{"formula": "In3Al3Sb2As4", "sg": "P3m1", "case": "at 4 GPa", "xc": "MS0", "calculated energy gap [eV]": 0.80}
{"formula": "PdAuAgIn", "sg": "I-4m2, no. 119", "case": "-3.6% biaxial strain in the (100) plane, other dimensions held", "xc": "DFT (r2SCAN)", "remark": "without LO-TO splitting", "top zone-centre optical mode [cm^-1]": 197}
{"formula": "VTiSn₂C₄", "sg": "P3m1, no. 156", "case": "on the lattice of HfTiSn2C4", "xc": "DFT (PBEsol)", "remark": "without LO-TO splitting", "top zone-centre optical mode [cm^-1]": 642}
{"formula": "GdNbO4", "sg": "I41/amd", "case": "on the lattice of GdVO4", "xc": "PBE0", "calculated energy gap [eV]": 6.57, "measured": "GdNbO4 (C2/c): optical gap 4.93 eV (from a fit that allows for excitons, at an unstated temperature, by diffuse reflectance, on a powder)"}
{"formula": "Hf2Zr3N4", "sg": "P-3m1", "xc": "OFR2", "density of electronic states g(E) within roughly 0.2 eV on either side of the Fermi level [states/eV per atom]": 0.473}
{"formula": "Heusler Co₂MnSb", "sg": "Fm-3m, no. 225", "xc": "hybrid DFT (HSE06)", "atomic volume [Å^3/atom]": 13.4}
{"formula": "BaVO₂H", "sg": "P4/mmm, no. 123", "xc": "DFT (r2SCAN)", "ΔHf [eV/atom]": -2.20}
{"formula": "ScInAlN₃", "sg": "P3m1, no. 156", "case": "-1.5% uniaxial strain along [1-100]", "xc": "HSE06+BSE", "RI at 589 nm (incl. excitons)": 2.837}
{"formula": "Co₃IrGeSi₃", "sg": "R3, no. 146", "xc": "PET-OMat-S (machine-learned potential)", "lowest zone-centre optic mode frequency (negative when imaginary) [cm^-1]": 106.5}
{"formula": "PbCd₅Te₆", "sg": "R3, no. 146", "xc": "optPBE-vdW", "mh* (harmonic average over directions) [m_e]": 0.735}
{"formula": "ordered Sc₀.₂₅Ga₀.₅Al₀.₂₅N", "sg": "Amm2, no. 38", "case": "+1.5% uniaxial strain along [100]", "xc": "evGW0@r2SCAN", "calculated Eg (direct) [eV]": 4.151}
{"formula": "ordered Rb₀.₅K₀.₅TlAg₂Te₂", "sg": "C2/m, no. 12", "xc": "DFT (PBEsol)", "bulk modulus [GPa]": 30}
{"formula": "Mo2ReSSe5", "sg": "Cm", "case": "-0.8% biaxial strain in the (001) plane", "xc": "mBEEF", "density of electronic states g(E) within roughly 0.2 eV on either side of the Fermi level [states/eV per atom]": 0.487}
{"formula": "AcAg₂BSeS₃", "sg": "P1, no. 1", "xc": "DFT (PBEsol)", "ΔHf [eV/atom]": -0.86}
{"formula": "LaYRhCu", "sg": "Amm2, no. 38", "xc": "r2SCAN+rVV10", "atomic volume [Å^3/atom]": 22.3}
{"formula": "Mg₃PI₃", "sg": "Pm, no. 6", "xc": "DFT (PBEsol)", "ΘD (elastic) [K]": 161.0}
{"formula": "ordered Sn₀.₂₅Ge₀.₇₅Pb₂", "sg": "P3m1, no. 156", "xc": "DFT (r2SCAN)", "lowest zone-centre optic mode frequency (negative when imaginary) [cm^-1]": 14.77}
{"formula": "Rb2AuAs", "sg": "Cmcm", "xc": "hybrid DFT (HSE06)", "atomic volume [Å^3/atom]": 33.7}
{"formula": "metacinnabar (HgS)", "case": "-0.5% uniaxial strain along [001]", "xc": "DFT (PBEsol)", "remark": "without LO-TO splitting", "top zone-centre optical mode [cm^-1]": 177, "measured": "HgS (F-43m): highest zone-centre phonon 177 cm⁻¹ (film, optical spectra)"}
{"formula": "SrPd₂Zn", "sg": "R-3m, no. 166", "xc": "MACE-MPA-0 (machine-learned potential)", "ΔHf [eV/atom]": -0.60}
{"formula": "PtN2O2", "sg": "R-3m", "case": "+1.5% biaxial strain in the (0001) plane", "xc": "HSE06+D3", "calculated Eg (direct) [eV]": 3.872, "E_strained − E_unstrained [meV atom⁻¹]": 4.876, "mean in-plane stress σ∥ (positive = tensile) [GPa]": 4.021}
{"formula": "InGa2BAs4", "sg": "Cm", "xc": "DFT (r2SCAN)", "unit cell dimension a [Å]": 13.09, "lattice constant b [Å]": 3.919, "c-axis lattice parameter [Å]": 6.842, "D_calc [g/cm³]": 5.417, "average nearest-neighbour interatomic distance [Å]": 2.295, "conventional unit-cell parameter β [°]": 99.47}
{"formula": "LiZrIrGe", "sg": "F-43m", "xc": "mTASK", "calculated Eg (direct) [eV]": 2.657}
{"formula": "K₂PBr₅", "sg": "I4mm, no. 107", "xc": "DFT (r2SCAN)", "atomic volume [Å^3/atom]": 33.8}